First-principles data

crystal & symmetry & system & theory & average volume per atom [Å^3/atom] & measured \\
\hline
cubic aluminum arsenide & - & - & LDA & 22.6 & volume = 22.67 Å³/atom (diffraction) \\
YIn2AlN4 & I4/mmm, no. 139 & at 2 GPa & GGA-PBE & 12.4 & - \\
lead zirconate & Amm2, no. 38 & -3% biaxial strain in the (001) plane & PET-OMat-S (machine-learned potential) & 14.5 & unstrained PbZrO3 (Amm2): volume = 14.36 Å³/atom (diffraction) \\
TiPtS4 & P2/m, no. 10 & - & LDA & 17.5 & - \\
HfSSe & P3m1 & +1% uniaxial strain along [11-20] & PET-OMAD-S+D3(BJ) (machine-learned potential) & 21.5 & - \\
copper(I) phosphide & P-3m1, no. 164 & - & GGA-PBEsol & 12.3 & volume = 13.03 Å³/atom (diffraction) \\
TiW2 & Cmmm, no. 65 & +1.5% biaxial strain in the (001) plane & r2SCAN+rVV10 & 16.0 & - \\
Cs4Mn2O5 & Cm, no. 8 & - & PBE+U & 30.8 & - \\